First-principles data

1. ZrPd₃Au₂ (space group Cmmm): BEEF-vdW volume per atom 17 Å³/atom
2. CuAg (space group Pmmn): r2SCAN meta-GGA volume per atom 15 Å³/atom
3. La3Ga2 (space group I4/mmm): DFT (PBEsol) volume per atom 27 Å³/atom
4. Si-III, at a pressure of 6 GPa: r2SCAN meta-GGA volume per atom 17 Å³/atom [measured: Si (Ia-3) at ambient pressure: volume 18.26 Å³/atom (diffraction)]
5. Ti₂Ga₃N₅ (space group Imm2): HSE06 hybrid DFT volume per atom 12 Å³/atom
6. ZrHf₂S₂Se₄ (space group P3m1): SCAN+rVV10 volume per atom 24 Å³/atom
7. La₃GeTe₂ (space group P-3m1): PET-OMAD-S (machine-learned potential) volume per atom 32 Å³/atom
8. elpasolite Cs₂NaInBr₆: DFT (PBEsol) volume per atom 34 Å³/atom